Computed values

trigonal MoSeTe (space group P3m1, No. 156) by LDA (remark: doubtful: the gap is so narrow that the bands may be crossed or inverted) => calculated band gap 0.1 eV
rhombohedral Cd2Zn3S4Te (11-20) surface (space group R3m, No. 160), slab thickness = 4.1 Å by revPBE+D3 => calculated band gap 2.9 eV
tetragonal EuSrO2 (1 1 0) surface (space group P4/mmm, No. 123), slab thickness = 7.7 Å by r2SCAN => calculated band gap 0.0 eV
orthorhombic Na2CrO4 (space group Cmcm, No. 63) by PBE => calculated band gap 2.8 eV
ordered AlTe0.5Se0.5, 2D sheet by HSE06@PBE => calculated band gap 2.3 eV
In3PAsSb (space group Imm2), (010) surface, 6.6 Å film by HSE06 => calculated band gap 0.8 eV
orthorhombic ordered Mg0.75Zn0.25O (space group Cmmm, No. 65) by HSE06@PBE => calculated band gap 5.0 eV
rhombohedral MgZnGe2O6 (space group R3, No. 146) by GW (G₀W₀@PBE) => calculated band gap 4.7 eV
monoclinic AlTaO4 (space group C2/m, No. 12) by HSE06 => calculated band gap 5.8 eV
trigonal KTlTiF6 (space group P3m1, No. 156) by HSEsol => calculated band gap 5.0 eV
tetragonal NaPb (1 1 0) surface (space group P4/mmm, No. 123), slab thickness = 9.5 Å by PBEsol => calculated band gap 0.0 eV
orthorhombic CsI3 (space group Pnma, No. 62) by HSE06 => calculated band gap 2.8 eV; vs measured: band gap = 1.79 eV (single crystal)
alpha-quartz SiO2 (0001) surface, slab thickness = 5.5 Å by HSE06@PBE => calculated band gap 5.4 eV; vs measured: bulk SiO2 (α-quartz, P3121): band gap = 8.9 eV
HfSiC2 (space group R3m), (11-20) surface, 8.3 Å film by PBE0@PBE => calculated band gap 2.1 eV
monoclinic As2O3 (space group P2_1/c, No. 14) by r2SCAN+rVV10 => calculated band gap 3.7 eV; vs measured: As2O3 (monoclinic, P21/c): band gap = 4.0 eV
thortveitite-type In2Ge2O7 (space group C2/m), (110) surface, 16.0 Å film by PBE => calculated band gap 1.5 eV; vs measured: bulk In2Ge2O7 (C2/m): band gap = 4.43 eV